DFT results

## Hf2Si3 (I-4m2)
r2SCAN+rVV10 results
plasma energy along the a direction: 3.29 eV
plasma frequency ωp along b: 3.29 eV
ħω_p,c: 2.11 eV
largest principal value of the plasma frequency tensor: 3.29 eV

## MoTeSe (P-3m1), temperature: 900, bands: hse06, carriers: electrons, doping: 19
phonons at Γ and the response to a field (r2SCAN+rVV10) results
static permittivity entered in the AMSET transport calculation: 15.2
effective polar-mode energy Epo: 30 meV

## Cu3Ti2Nb2O12 (Pn-3)
r2SCAN+U results
maximum local moment m_max: 0.69 μB
Js: 0.00 T
FM stabilisation energy against the most favourable competing order: -4 meV per magnetic atom

## CuSn2S4 (Fd-3m)
r2SCAN+rVV10 results
G-modulus: 23 GPa
modulus of elasticity in tension: 63 GPa

## FeV3O8 (Amm2)
r2SCAN+U results
density ρ: 4.58 g/cm3
decomposition energy ΔEd (compound minus competing phases): 24 meV/atom

## In4Se (I4/m)
r2SCAN+rVV10, from the optical spectrum results
free-carrier plasma frequency ωp: 6.30 eV

## Zn2GeAs5 (I-42m)
r2SCAN results
net magnetic moment μ: 0.00 μ_B/atom

## BeSi7B55As7 (P1)
r2SCAN+rVV10 results
net magnetic moment μ: 0.00 μ_B/atom

## TiGe2N4 (R-3m)
HSE06+D3 results
volume per atom: 10.9 Å^3/atom

## TiIr2Zn (Fm-3m), element: Zn
r2SCAN, harmonic results
lowest Γ-point optical phonon frequency (r2SCAN, negative if imaginary): 170 cm^-1
maximum Γ-point phonon frequency ω_max (r²SCAN, no non-analytic term correction): 253 cm^-1
lowest wavenumber of the cell-doubling phonons calculated with r2SCAN (negative if imaginary): 92 cm^-1
largest imaginary phonon frequency (r2SCAN, given as negative, 0 if none): 0 cm^-1
highest r2SCAN phonon frequency: 337 cm^-1
r2SCAN phonon frequency averaged over all modes: 181 cm^-1

## MgPd3O7 (R-3)
r2SCAN results
density ρ: 5.75 g/cm3
cohesive energy (E_coh): 3.98 eV per atom

## La4Al4Ge6Si12O13 (Immm)
HSE06 results
calculated energy gap: 1.21 eV

## Pt2Sn3Sb (111) surface (Pn-3m)
r2SCAN results
surface formation energy: 0.43 J/m²

## AlSi3C3N (P3m1)
r2SCAN results
net magnetic moment μ: 0.00 μ_B/atom

## MgZn2O3 (P3m1)
HSE06 results
calculated energy gap: 2.96 eV
observed: MgZn2O3 (alloy, P63mc): band gap 3.99 eV (film, optical transmission)

## Ag2HgGeTe2S2 (C2)
r2SCAN+rVV10 results
bulk modulus: 42 GPa

## spinel zinc orthosilicate
r2SCAN results
remark: without LO-TO splitting
highest optical phonon frequency at Γ: 829 cm^-1

## Tm2TeS2 (Immm)
r2SCAN+rVV10 results
density ρ: 6.22 g/cm3
decomposition energy ΔEd (compound minus competing phases): 1 meV/atom

## Be3GeSiON4 (Imm2), (010) surface
r2SCAN results
surface formation energy: 2.66 J/m²

## germanium(IV) selenide (11-23) surface (R-3m)
r2SCAN+rVV10 results
surface formation energy: 0.23 J/m²

## ScNb2N2 (P-3m1)
r2SCAN+D4 results
volume per atom: 12.5 Å^3/atom

## BiPd4Te7 (R3)
r2SCAN results
formation energy from the elements: -0.31 eV per atom

## ScRh2In (331) surface (Fm-3m)
r2SCAN results
surface formation energy: 1.83 J/m²

## CdZnIn4Sn2As8 (P-4)
rev-vdW-DF2 results
formation energy from the elements: -0.17 eV per atom